DFT results

When aluminum selenide (Al$_2$Se$_3$) in Cc is calculated with HSE06, the computed least direct gap is 2.92 eV and the density is 3.79 g/cm³. Experiment gives it a band gap of 3.1 eV (α, monoclinic) and a density of 3.91 g/cm³ (monoclinic).
When Heusler MnCo$_2$Si in Fm$\bar{3}$m is calculated with PBE, the largest atomic moment is 2.89 μB, the magnetisation is 1.31 T, the size of the spin polarisation at Fermi level is 100 % and the lead of parallel spins over the best other order is 103 meV per magnetic atom. In the lab, it shows an ordered moment of 3.6 μB (L21, for Mn) and a saturation magnetisation of 1.27 T (full Heusler).
When Au$_2$NaCsS$_2$ in Cmme is calculated with HSE06, the computed least direct gap is 2.88 eV.
When Sr$_2$BN$_5$ in R$\bar{3}$m is calculated with r2SCAN, the magnetic moment is 0.0 μB/atom.
We ran HSE06 on Zr2BeSiS in P-6m2 and found that its computed band gap is 0.0 eV.
We ran vdW-DF3-opt2 on lithium thiogallate (LiGaS$_2$) in I$\bar{4}$2d and found that its density is 2.94 g/cm³ and its energy above competing phases is -92 meV/atom. Experimentally, LiGaS2 (Pna21) has a density of 2.94 g/cm³ (calculated X-ray density).
When VSiP in P4/nmm is calculated with r2SCAN, the volume is 13 Å³/atom.
When CsCu3TiS4 in P21/m is calculated with r2SCAN+rVV10, the formation energy is -1.0 eV/atom.
When Hf$_2$YSbO$_8$ in P1 is calculated with r2SCAN, the formation energy is -3.2 eV/atom.
We ran optB86b-vdW on CuPa$_2$ in R$\bar{3}$m and found that its volume is 21 Å³/atom.
When AgYTe2 in P-421m is calculated with r2SCAN+rVV10, the bulk modulus is 47 GPa.
When orthorhombic RbDy$_2$CuSe$_4$ in Cmcm is calculated with PBE, the density is 6.13 g/cm³ and the energy above competing phases is -14 meV/atom.
When Ba$_4$NaSb$_3$O$_{12}$ in Im$\bar{3}$m is calculated with HSE06, the magnetic moment is 0.0 μB/atom.
We ran r2SCAN on RhLa$_2$As$_2$ in P6$_3$/mmc and found that its shear modulus is 30 GPa and its Young's modulus is 81 GPa.
We ran HSE06 on sodium trichloride (NaCl$_3$) in Pa$\bar{3}$ and found that its computed band gap is 4.1 eV.
We ran HSE06 on cubic Cs$_3$TaS$_4$ in P2$_1$3 and found that its volume is 38 Å³/atom. Experimentally, Cs3TaS4 (Pnma) has a volume of 35.46 Å³/atom (153 K, diffraction).